{"formula": "La3Au4In4", "sg": "Immm, #71", "xc": "r2SCAN", "principal component of the electric field gradient at the indium site [×10²¹ V/m²]": 6.60, "In quadrupolar asymmetry parameter η_Q": 0.57, "unsigned quadrupole coupling constant (QCC) of In [MHz]": 123, "highest ν_NQR(In) [MHz]": 20.0}
{"formula": "K4Tl3ScO8", "sg": "R-3m, #166", "xc": "r2SCAN", "E above hull [meV/atom]": 29, "cohesive energy per atom [eV atom⁻¹]": 3.89, "density ρ [g cm⁻³]": 6.42, "spin-orbit-corrected formation energy per atom [eV atom⁻¹]": -1.596}
{"formula": "Ni2Cu3Al", "sg": "Cmmm", "xc": "r2SCAN", "absorptive part of the interband relative permittivity at 0.5 eV": 61, "absorptive part of the interband relative permittivity at 0.75 eV": 42, "absorptive part of the interband relative permittivity at 1 eV": 32, "absorptive part of the interband relative permittivity at 1.25 eV": 24, "absorptive part of the interband relative permittivity at 1.5 eV": 22, "absorptive part of the interband relative permittivity at 2 eV": 18}
{"formula": "NaTa3O8", "sg": "Ibam", "xc": "r2SCAN", "compression modulus [GPa]": 216}
{"formula": "C13H11FeNO", "sg": "P-1, #2", "xc": "r2SCAN+rVV10", "average Bader charge of N [e]": -1.29, "average Bader charge of H [e]": 0.10, "average Bader charge of Fe [e]": 0.84, "average Bader charge of C [e]": 0.05, "average Bader charge of O [e]": -1.21}
{"formula": "Y2GaSi2", "sg": "C2/m, #12", "xc": "r2SCAN", "ε_1 at 633 nm": 2.6, "imaginary permittivity ε″ at 633 nm": 18}
{"formula": "LaCo2Ga5", "sg": "Immm, #71", "xc": "r2SCAN", "ρλ product along the least favorable axis [×10⁻¹⁶ Ω m²]": 23.9}
{"formula": "Pa3IBr7", "sg": "P3m1, #156", "xc": "r2SCAN+rVV10", "magnetization M [μ_B/atom]": 0.45}
{"formula": "Ca2NiRhO6", "sg": "P2_1/c, #14", "xc": "r2SCAN+U", "hole mass along an axis tilted 20° from [101] [m₀]": 5.3, "m_h* along b [m₀]": 15, "hole mass along an axis tilted 15° from [10−1] [m₀]": 31}
{"formula": "Lu3Cu4Ge4", "sg": "Immm, #71", "xc": "r2SCAN", "average Bader charge of Lu [e]": 1.63, "average Bader charge of Cu [e]": -0.25, "average Bader charge of Ge [e]": -0.97}
{"formula": "YNi5Al7", "sg": "Imm2, #44", "xc": "r2SCAN", "volume per atom [A^3/atom]": 13.8}
{"formula": "Y3Cu8In", "sg": "R3m", "xc": "r2SCAN", "ε_1 at 633 nm": -4.5, "imaginary permittivity ε″ at 633 nm": 18}
{"formula": "CaY2Sn9", "sg": "P4/mmm", "xc": "r2SCAN", "modulus of elasticity in shear [GPa]": 21.0, "Young's modulus of elasticity [GPa]": 56.1, "Poisson's ratio σ": 0.34, "density ρ [g cm⁻³]": 6.81, "bulk modulus [GPa]": 57.7, "universal elastic anisotropy (A_U)": 0.94}
{"formula": "(NH4)2(N2H6)(SO4)2", "sg": "P-1, #2", "xc": "r2SCAN+rVV10", "calculated minimum direct band gap [eV]": 6.12}
{"formula": "AgCuPO4", "sg": "P2_1/c, #14", "xc": "r2SCAN", "mean Bader atomic volume of silver [Å^3]": 17.7, "mean Bader atomic volume of copper [Å^3]": 10.3, "mean Bader atomic volume of phosphorus [Å^3]": 2.8, "mean Bader atomic volume of oxygen [Å^3]": 12.8}
{"formula": "TiCrSi", "sg": "P-62m, #189", "xc": "r2SCAN", "heat of formation [eV atom⁻¹]": -0.55}
{"formula": "La2PdAu2", "sg": "C2/m, #12", "xc": "r2SCAN", "heat of formation [eV atom⁻¹]": -0.90}
{"formula": "Hf2AuAl3", "sg": "Fmmm", "xc": "r2SCAN", "average Bader charge of Hf [e]": 1.19, "average Bader charge of Au [e]": -2.57, "average Bader charge of Al [e]": 0.07}
{"formula": "RbCoRhCl6", "sg": "C2, #5", "xc": "r2SCAN+U+rVV10", "E above hull [meV/atom]": 37, "density ρ [g cm⁻³]": 3.15}
{"formula": "YInGa2S6", "sg": "C2/c", "xc": "r2SCAN", "calculated E_gap [eV]": 1.79}
{"formula": "SrCd2P2", "sg": "P-3m1", "xc": "r2SCAN", "bandgap (r2SCAN, SOC not included) [eV]": 1.22, "experiment": "band gap 1.29 eV (a direct gap, at 298 K, by photoluminescence, on a powder)"}
{"formula": "RbNaVI6", "sg": "P312, #149", "xc": "r2SCAN+U+rVV10", "mean Bader atomic volume of rubidium [Å^3]": 30.3, "mean Bader atomic volume of sodium [Å^3]": 9.8, "mean Bader atomic volume of vanadium [Å^3]": 11.1, "mean Bader atomic volume of iodine [Å^3]": 52.7}
{"formula": "LaCuPCl", "sg": "R-3m, #166", "xc": "r2SCAN+rVV10", "unsigned quadrupole coupling constant (QCC) of Cu [MHz]": 6.41, "highest ν_NQR(Cu) [MHz]": 3.21, "principal component of the electric field gradient at the phosphorus site [×10²¹ V/m²]": -0.071, "P quadrupolar asymmetry parameter η_Q": 0.00, "principal component of the electric field gradient at the chlorine site [×10²¹ V/m²]": -0.63, "Cl quadrupolar asymmetry parameter η_Q": 0.00}
{"formula": "NaHg2AlF8", "sg": "C2/m, #12", "xc": "r2SCAN", "mean Bader atomic volume of sodium [Å^3]": 8.8, "mean Bader atomic volume of mercury [Å^3]": 18.5, "mean Bader atomic volume of aluminum [Å^3]": 3.0, "mean Bader atomic volume of fluorine [Å^3]": 14.8}
{"formula": "C16H11BrI2Te", "sg": "P-1, #2", "xc": "r2SCAN+rVV10", "nearest-neighbour C–H distance [Å]": 1.08, "nearest-neighbour spacing d(C–C) [Å]": 1.37, "nearest-neighbour C–Br distance [Å]": 1.91, "nearest-neighbour C–Te distance [Å]": 2.14, "nearest-neighbour Te–I distance [Å]": 2.93}
{"formula": "Fr4O5At", "sg": "I4, #79", "xc": "HSE06", "maximum absolute site-projected moment within O spheres [Bohr magnetons]": 0.21}
{"formula": "Mg8RuPt2", "sg": "Immm, #71", "xc": "r2SCAN", "reflectivity at 450 nm [%]": 55, "reflectivity at 550 nm [%]": 60, "reflectivity at 633 nm [%]": 58, "reflectivity at 650 nm [%]": 59}
{"formula": "CaIr2In7", "sg": "I4/mmm", "xc": "r2SCAN", "11 component of the elastic stiffness tensor in Voigt notation [GPa]": 132, "12 component of the elastic stiffness tensor in Voigt notation [GPa]": 43.2, "13 component of the elastic stiffness tensor in Voigt notation [GPa]": 60.5, "33 component of the elastic stiffness tensor in Voigt notation [GPa]": 103, "44 component of the elastic stiffness tensor in Voigt notation [GPa]": 31.3, "66 component of the elastic stiffness tensor in Voigt notation [GPa]": 29.7}
{"formula": "HgNb2O6", "sg": "C2/m", "xc": "r2SCAN", "hole mass along an axis tilted 4° from [101] [m₀]": 0.67, "hole mass along an axis tilted 19° from [10−1] [m₀]": 0.94, "m_h* along b [m₀]": 3.0}
{"formula": "SrCPH6I3", "sg": "Pm, #6", "xc": "r2SCAN+SOC", "energy separation of the spin-split valence bands [meV]": 9, "spin-splitting parameter α of the valence band [eV Å]": 0.11, "spin splitting Δ_CB [meV]": 0.00, "conduction band spin splitting parameter α_c [eV Å]": 0.07}
{"formula": "Zr15VO32", "sg": "P1, #1", "xc": "r2SCAN+U shifted to the HSE06 gap", "long-wavelength index of refraction": 2.09, "high-frequency dielectric constant": 4.37, "refractive index at a wavelength of 589 nm": 2.13, "long-wavelength birefringence": 0.066, "Δn(589 nm)": 0.072, "Abbe number (ν_d)": 40}
{"formula": "NiPt4Al", "sg": "Cmmm, #65", "xc": "r2SCAN", "number of 3d electrons per nickel atom in filled states": 8.7, "normalized first moment of the occupied Ni 3d projected density of states about E_F [eV]": -2.16, "number of 5d electrons per platinum atom in filled states": 9.0, "normalized first moment of the occupied Pt 5d projected density of states about E_F [eV]": -3.53, "number of 3p electrons per aluminum atom in filled states": 2.2, "normalized first moment of the occupied Al 3p projected density of states about E_F [eV]": -4.95}